Simulation summary

ZrTiN2Cl2 (P21/m), no spin / r²SCAN+rVV10 / atomic volume 18.2 Å³ per atom
GaIrNb (#216) / PBE / atomic volume 18.4 Å³ per atom
V3O5 (#9) / r²SCAN+U / atomic volume 10.3 Å³ per atom [experiment: V3O5 (C2/c): volume 10.17 Å³/atom (diffraction)]
NaCu2O2 (Pnma) / r²SCAN+rVV10 / atomic volume 11.6 Å³ per atom
Cs2NaYBr6 (I4/m) / r²SCAN+rVV10 / atomic volume 35.2 Å³ per atom [experiment: Cs2NaYBr6 (Fm-3m): volume 36.12 Å³/atom (diffraction)]
AgCsSe (#87) / HSE06 / atomic volume 46.1 Å³ per atom
AuLaO (#129) / PBE / atomic volume 21.0 Å³ per atom
KMgBr3 (R3m) / r²SCAN / atomic volume 33.6 Å³ per atom